Computed values

Formula	Space group	expt.	Theory	Mean atomic volume [Å³ per atom]
Na3AsS4	P-421c	-	r2SCAN+rVV10	21.5
Magnéli phase Ti$_5$O$_9$	-	volume 10.61 Å³/atom (diffraction)	HSE	10.6
AlIn$_3$P$_4$	I-42m	-	r²SCAN	24.3
Fe2ZrO5	Cmcm	-	r2SCAN+U	12.4
AuBe	P213	volume 12.71 Å³/atom (diffraction)	r²SCAN	12.9
Bi$_5$AgS$_8$	C2/m	-	HSE	25.7
MgAl2O4 spinel	Fd-3m	volume 9.87 Å³/atom (diffraction)	HSE	9.4
Pt$_3$Na$_4$O$_8$	R-3m	-	r²SCAN	12.6